Calculated properties

We ran PBEsol+D3 on triclinic C$_8$H$_{12}$P$_4$ [P$\bar{1}$] (remark: doubtful) and found that its m$_e$* is 2.46 m_e.
When monoclinic AuHgNi$_{10}$ [C2/m] is calculated with HSE12s, the theoretical bandgap is 0.00 eV.
When trigonal NiPt$_2$Ti$_3$Ge$_3$ [P3m1] is calculated with HSEsol+SOC, the m$_e$* is 1.50 m_e.
When hexagonal SiSe$_2$ [P6$_3$/mmc] is calculated with rVV10, the volume is 21.4 Å³/atom. In the lab, SiSe2 (Ibam) shows a volume of 28.25 Å³/atom (diffraction).
When Fr4NaAg3S4 [C2/m] (at 2 GPa) is calculated with HSEsol, the theoretical bandgap is 2.61 eV.
When hexagonal AlNiPdZr [P$\bar{6}$m2] is calculated with DFT-r2SCAN, the crystal density is 7.430 g/cm³, the average distance from each atom to its closest neighbor is 2.574 Å, the a is 4.175 Å, the unit-cell parameter c is 8.391 Å and the avg. 1NN shell distance (Zr site) is 2.872 Å.
When monoclinic Nb$_2$CrHfC$_4$ [C2/m] (spins alternating (110) planes) is calculated with DFT-r2SCAN, the magnetic moment is 0.00 μB per atom.
We ran r²SCAN-L on trigonal Pt$_2$TiSe$_5$Te [P3m1] (remark: doubtful: it includes the strain energy of another functional's geometry) and found that its ΔE$_f$ is -0.60 eV atom⁻¹.
When orthorhombic InB$_3$N$_2$P$_2$ [Pmm2] (+3% biaxial strain in the (010) plane, other dimensions held) is calculated with optB88-vdW (remark: doubtful: the gap is so narrow that the bands may be crossed or inverted), the theoretical smallest direct gap is 0.438 eV.
When monoclinic MoWRuO$_8$ [Cm] (+1.5% biaxial strain in the (100) plane, other dimensions held) is calculated with DFT (LDA), the theoretical bandgap is 0.00 eV.
We ran DFT-HSE06 on orthorhombic Pt$_5$Co$_6$Ir [Cmmm] and found that its mean density of states in a window of roughly ±0.4 eV centred on E$_F$ is 0.483 states/eV per atom, its spin polarization P close to the Fermi level is -44.57 % and its max. atomic spin moment m$_s$ is 2.395 Bohr magnetons.
When tetragonal Pb$_5$S$_2$SeTe$_2$ [I4mm] (at 0.5 GPa) is calculated with DFT-r2SCAN, the hole effective mass (harmonic mean over directions) is 0.308 m_e.
We ran DFT (LDA) on orthorhombic Al$_3$InNb$_{12}$ [Pmmm] (+1.5% uniaxial strain along [010]) (remark: doubtful: the average over energy may be far from the value at the Fermi level itself, and can even change the other way) and found that its mean density of states in a window of roughly ±0.4 eV centred on E$_F$ is 1.209 states/eV per atom.
We ran DFT-HSE06 on CuV2O6 [P-1] and found that its max. atomic spin moment m$_s$ is 0.733 Bohr magnetons. Measurements on CuV2O6 (P-1) find an ordered moment of 0.7 μB (triclinic, for Cu, 0 K, powder neutron diffraction with NMR extrapolation).
We ran r²SCAN+D3(BJ) on orthorhombic AgC$_2$N$_3$ [Cmcm] (remark: doubtful) and found that its unit-cell parameter c is 16.06 Å.
When trigonal V$_3$TaTi$_2$C$_4$ [P$\bar{3}$m1] (at 8 GPa) is calculated with DFT-HSE06, the volume is 11.0 Å³/atom.